Computed values

## Mg2PbS3 [P-3m1]
PBE0+SOC results
volume: 20.4 Å³/atom

## In5GaAs3PSb2 [P1], biaxial ε∥ = +1.2%, (010) plane
GGA-PBEsol results
volume: 29.0 Å³/atom

## Ca4Zn [I4/m]
GGA-PBEsol results
volume: 33.5 Å³/atom

## BN [P-6m2], at a pressure of 1.5 GPa
rev-vdW-DF2 results
volume: 8.6 Å³/atom
observed: BN (F-43m) at ambient pressure: volume 5.91 Å³/atom (diffraction)

## SnPtO4 [P2/m]
LDA results
volume: 11.0 Å³/atom

## PtCoO2 [R-3m], +3% biaxial strain in the (10-10) plane
OFR2 results
volume: 10.5 Å³/atom

## HfVB4 [Pmma], 2:2 superlattice
GGA-PBEsol results
volume: 8.8 Å³/atom

## KCd2InSe2S2 [Fmm2]
PET-OMat-S+D3(BJ) (machine-learned potential) results
volume: 28.2 Å³/atom

## NiAs-type PtSn [P63/mmc], +0.8% biaxial strain in the (11-20) plane
HSE results
volume: 20.3 Å³/atom
observed: unstrained PtSn (P63/mmc): volume 19.81 Å³/atom (diffraction)

## PtSeSO8 [Cm], biaxial ε∥ = -0.8%, (010) plane
r2SCAN+D3(BJ) results
volume: 13.6 Å³/atom

## SrAgSCl [P4/nmm], +2.4% [001] uniaxial strain
PET-MAD-S 1.6 (machine-learned potential) results
volume: 23.4 Å³/atom

## RbBrF2 [P63/mmc], biaxial ε∥ = +1%, (0001) plane
r²SCAN results
volume: 27.2 Å³/atom